DFT results

compound, space group, case, measured, theory, remark, result
Na2VAlO4, C2/m, no spin, -, r2SCAN, -, mean density of states in a window of roughly ±0.4 eV centred on E_F 0.569 states/eV per atom
Co2Al13Cd, No. 38, -1% biaxial strain parallel to (001), -, WC, -, mean density of states in a window of roughly ±0.4 eV centred on E_F 0.402 states/eV per atom
ZrNbRu2Si2, No. 6, at 8 GPa, -, vdW-DF-C09, -, mean density of states in a window of roughly ±0.4 eV centred on E_F 0.609 states/eV per atom
VHfTaC3, No. 156, "under biaxial strain of +1.5% in the (0001) plane, other dimensions fixed", -, PBE, -, mean density of states in a window of roughly ±0.4 eV centred on E_F 0.346 states/eV per atom; strain-induced change in total energy 9.858 meV atom⁻¹; average in-plane stress (tensile positive) 9.502 GPa
ScMnCo, No. 38, "under biaxial strain of +2% in the (100) plane, other dimensions fixed", -, r2SCAN+rVV10, -, mean density of states in a window of roughly ±0.4 eV centred on E_F 0.773 states/eV per atom; spin polarisation near the Fermi level -24.98 %; maximum local spin moment 3.116 μB
Hf2TiVO8, No. 3, -2.4% [010] uniaxial strain, -, PBEsol, doubtful, mean density of states in a window of roughly ±0.4 eV centred on E_F 0.273 states/eV per atom; spin polarisation near the Fermi level 96.91 %
ordered In1.5Al1.5N2As, No. 156, +1.5% biaxial strain parallel to (0001), -, LDA, -, mean density of states in a window of roughly ±0.4 eV centred on E_F 0.062 states/eV per atom
Te2MoO9, No. 123, -, -, r2SCAN, -, mean density of states in a window of roughly ±0.4 eV centred on E_F 0.124 states/eV per atom
InMnO3, No. 62, -, "InMnO3 (P63cm): ordered moment = 3.25 μB (for Mn, at 1.5 K, by neutron diffraction, on a powder)", PBEsol, -, mean density of states in a window of roughly ±0.4 eV centred on E_F 0.213 states/eV per atom; spin polarisation near the Fermi level 54.59 %; maximum local spin moment 3.232 μB
Nb6WC2P5, No. 156, -, -, PBEsol, -, mean density of states in a window of roughly ±0.4 eV centred on E_F 0.373 states/eV per atom
Hf5TiN6, C2/m, -, -, PBEsol, -, mean density of states in a window of roughly ±0.4 eV centred on E_F 0.328 states/eV per atom
Ir5Sn7, No. 107, -, -, RPBE, doubtful, mean density of states in a window of roughly ±0.4 eV centred on E_F 0.366 states/eV per atom